First-principles data

| crystal | space group | method | volume per atom [A^3/atom] | experiment |
|---|---|---|---|---|
| orthorhombic Sc2W3O12 | - | HSE06 | 18.6 | volume 18.19 Å³/atom (11 K, diffraction) |
| ScCo3C | Pm-3m | r²SCAN | 11.2 | - |
| Zn2SiO4-III | - | r²SCAN+rVV10 | 12.2 | Zn2SiO4 (R-3): volume 12.42 Å³/atom (diffraction) |
| Ca8In15SbO32 | R-3m | r²SCANh | 14.3 | - |
| PbAlO(BO3) | Pnma | HSE06 | 11.7 | volume 11.33 Å³/atom (diffraction) |
| Mn2P5O16 | P2/c | r²SCAN | 13.3 | - |
| ZrP2O6F2 | P-3m1 | r²SCAN | 14.3 | - |
| KNa2GdBr6 | P21 | r²SCAN | 31.7 | - |
| ZnRe2O8 | P-3m1 | r²SCAN+rVV10 | 15.4 | - |
| BaTi4O9 | Pmmn | HSE06 | 12.4 | - |
| CoZn4 | P213 | r²SCAN+rVV10 | 12.9 | - |
| Na2ZnI4 | Pnma | r²SCAN+rVV10 | 36.2 | - |
| chalcopyrite-type ZnGeP2 | - | r²SCAN+rVV10 | 19.7 | volume 20.05 Å³/atom (diffraction) |
| SrMg4Ga2 | Cmmm | revTPSS | 23.6 | - |
| Li2MgSiO4 | Pc | r²SCAN | 10.2 | Li2MgSiO4 (P21/c): volume 10.51 Å³/atom (diffraction) |
| CaY2O4 | Fd-3m | r²SCAN | 15.8 | - |
| Na2PdBr6 | P21/c | r²SCAN+rVV10 | 26.2 | - |
| Ti4BN2 | Cmcm | r²SCAN | 11.0 | - |
| ordered Mg0.8Zn0.2S | I-4 | r²SCAN | 22.0 | - |
| Sc8ZnIn23 | P4/mmm | r²SCAN | 22.3 | - |
| 2H-TaSe2 | P63/mmc | vdW-DF3-opt2 | 22.1 | volume 21.58 Å³/atom (diffraction) |
| CrB-type YSi | Cmcm | r²SCAN | 21.7 | - |
| Sc12Co5Al | Immm | r²SCAN | 19.2 | - |
| BaLaAgSe3 | Cmcm | r²SCAN+rVV10 | 28.6 | - |